At the LDA level, Pd5Hg (space group Cm) shows a cell volume per atom of 14.9 Å³/atom.
According to r2SCAN+rVV10, tetragonal MgPt2Al (space group I4/mmm, #139) has a cell volume per atom of 14.6 Å³/atom.
At the r2SCAN+rVV10 level, hexagonal SrMgSbCl (space group P6_3mc, #186) shows a cell volume per atom of 30.9 Å³/atom.
According to r2SCAN+rVV10, Cu4NiPt4IrTe11I4 (space group C2/m) has a cell volume per atom of 26.2 Å³/atom.
According to r2SCAN, tetragonal MnReO5 (space group I-4, #82) has a cell volume per atom of 13.6 Å³/atom.
According to r2SCAN, orthorhombic SrTi3Sb4 (space group Fmmm, #69) has a cell volume per atom of 23.7 Å³/atom.
According to r2SCAN, monoclinic SrIr2BeB (space group C2/c, #15) has a cell volume per atom of 16.2 Å³/atom.
According to r2SCAN+rVV10, tetragonal BaSc3Bi (space group I4/mmm, #139) has a cell volume per atom of 30.8 Å³/atom.
At the r2SCAN level, rhombohedral Ti6Al2C5 (space group R-3m, #166) shows a cell volume per atom of 11.9 Å³/atom.
According to r2SCAN+rVV10, Ga2SbAs (space group I-42d) has a cell volume per atom of 25.3 Å³/atom.
At the r2SCAN+rVV10 level, monoclinic Sc3Ge6SbTe12 (space group C2/m, #12) shows a cell volume per atom of 29.1 Å³/atom.
According to r2SCAN+U, monoclinic Li3NiFeSc3O8 (space group P2, #3) has a cell volume per atom of 9.8 Å³/atom.
At the r2SCAN level, YCu2Al5 (space group Immm) shows a cell volume per atom of 16.7 Å³/atom.
According to r2SCAN, tetragonal BaBe2N2 (space group I4/mcm, #140) has a cell volume per atom of 13.4 Å³/atom.
At the r2SCAN+rVV10 level, tetragonal Ti3Au2ZnGa6 (space group P4/mmm, #123) shows a cell volume per atom of 15.4 Å³/atom.
According to r2SCAN+rVV10, double perovskite Ca3WO6 has a cell volume per atom of 12.7 Å³/atom. In the lab, Ca3WO6 (P21/c) shows a volume of 12.91 Å³/atom (diffraction).
At the r2SCAN level, monoclinic NaAcN2H2 (space group Cm, #8) shows a cell volume per atom of 13.5 Å³/atom.
According to r2SCAN, orthorhombic MoO2 (space group Pnma, #62) has a cell volume per atom of 10.8 Å³/atom. Experimentally, MoO2 (P21/c) has a volume of 10.83 Å³/atom (diffraction).
According to r2SCAN, cubic Cu4Pd12Se3S4 (space group I-43m, #217) has a cell volume per atom of 15.8 Å³/atom.
According to r2SCAN, MgRu8Ga23 (space group Cm) has a cell volume per atom of 17.7 Å³/atom.
According to r2SCAN+rVV10, monoclinic Li2MgB4C4 (space group P2_1/m, #11) has a cell volume per atom of 8.6 Å³/atom.
At the vdW-DF3-opt2 level, Si39P2Se40S39 (space group P1) shows a cell volume per atom of 24.4 Å³/atom.
At the r2SCAN level, Sc2Fe (space group P-1) shows a cell volume per atom of 19.8 Å³/atom.
At the r2SCAN+rVV10 level, orthorhombic PbSnTe3 (space group Pnma, #62) shows a cell volume per atom of 33.6 Å³/atom.
At the r2SCAN level, orthorhombic La4PbSnNF (space group Pmn2_1, #31) shows a cell volume per atom of 29.2 Å³/atom.
At the HSE06 level, rhombohedral K7NaSn8O12 (space group R3, #146) shows a cell volume per atom of 20.8 Å³/atom.
According to r2SCAN+rVV10, hexagonal As2S3 (space group P6_3cm, #185) has a cell volume per atom of 25.6 Å³/atom. Experiment gives As2S3 (P21/c) a volume of 23.14 Å³/atom (diffraction).
At the r2SCAN+rVV10 level, In2Ga3AlAs6 (space group Pmn21) shows a cell volume per atom of 24.3 Å³/atom.
According to r2SCAN+rVV10, orthorhombic CuInHfS3 (space group Cmcm, #63) has a cell volume per atom of 20.4 Å³/atom.
According to r2SCAN, trigonal Zr4GaPb2N2 (space group P3m1, #156) has a cell volume per atom of 18.6 Å³/atom.
According to HSE06, orthorhombic Cu2SiO3 (space group Immm, #71) (no spin) has a cell volume per atom of 25.1 Å³/atom.
According to r2SCAN+rVV10, In2Te2Se (space group Imm2) has a cell volume per atom of 33.8 Å³/atom.